Formula	Space group	Case	lab value	Theory	Result
MgIn2GeN4	Pc	-	-	r2SCAN	formation energy -0.41 eV/atom
MoSi2-type OsAl2	-	-	-	HSEsol	formation energy -0.72 eV/atom
mullite-type Bi2Fe4O9(010) surface	-	-	-	r2SCAN+U	ionization energy 5.50 eV
ZnInAlO4	Cmcm	-	-	r2SCAN	calculated band gap 2.22 eV
HfTa3N6	P21/m	-	-	r2SCAN+DMFT at 600 K, paramagnetic	mass enhancement by DMFT 1.04; electronic heat capacity coefficient γ by DMFT, per formula unit 5.0 mJ/(mol K²); instantaneous local moment by DMFT 1.437 μB; lasting local moment by DMFT 0.07 μB; paramagnet's gap by DMFT 0.0 eV
Y2Fe5Ni3B2	P6mm	-	-	r2SCAN	shear modulus 87 GPa; Young's modulus 219 GPa
AlSiO3	P-31m	-	-	HSE06	calculated least direct gap 7.20 eV
K2TeCl6	P21/c	-	-	diffusion Monte Carlo on cohesion (with LDA's fixed nodes)	cohesive energy by diffusion Monte Carlo 2.76 eV per atom
beta-Mn2V2O7	C2/m	-	volume = 12.85 Å³/atom (diffraction)	r2SCAN+U	volume 12.7 Å³/atom
Mg3V2O8	Cmce	-	optical gap = 3.85 eV (fundamental absorption boundary, optical absorption)	HSE06	calculated least direct gap 4.97 eV
Ba2ZnO3	C2/c	-	-	r2SCAN	formation energy -2.46 eV/atom
Sr3CaCl4F4	P4mm	-	-	r2SCAN	density 3.77 g/cm³; energy above competing phases 8 meV/atom; cohesive energy 4.93 eV/atom
Cu3Hf3S8	R-3m	-	-	r2SCAN+rVV10	mean voltage with Li down to 0.05 V 1.23 V; capacity for Li down to 0.05 V 436 mAh/g; change of volume with Li down to 0.05 V 72 %
Na3Cu(CO3)(PO4)	P21/m	-	-	r2SCAN+U	largest atomic moment 0.73 μB; magnetisation 0.00 T; lead of parallel spins over the best other order -9 meV per magnetic atom
ScNi3Ge2	P63/mmc	-	-	r2SCAN	shear modulus 41 GPa; Young's modulus 113 GPa
CdZnMnTe3	Imm2	-	-	HSE06	calculated band gap 2.18 eV
CaMn2SnO6	R3	-	-	r2SCAN+U	density 5.21 g/cm³; energy above competing phases 58 meV/atom
CaIr3Si2	Imma	-	-	r2SCAN	bulk modulus 195 GPa
BeCdSi2P4	I-42m	-	-	AFQMC on cohesion (with the RPA's size correction)	cohesive energy by AFQMC 3.84 eV per atom; share of the cohesive energy that comes from correlation 46 %
LaMgNi4	F-43m	(110) surface, no spin	-	r2SCAN+rVV10	surface energy 1.71 J/m2
trigonal Se	P3121	-	-	diffusion Monte Carlo on cohesion (with LDA's fixed nodes, against r2SCAN+rVV10)	correction by diffusion Monte Carlo to the cohesive energy -0.26 eV per atom
PbY2F8	C2/m	-	-	HSE06	calculated band gap 7.32 eV
SrCaCu(PO4)2	P-1	-	-	r2SCAN+U	formation energy -2.75 eV/atom
ScCrTeO6(30-32) surface	P321	-	-	r2SCAN	ionization energy 5.66 eV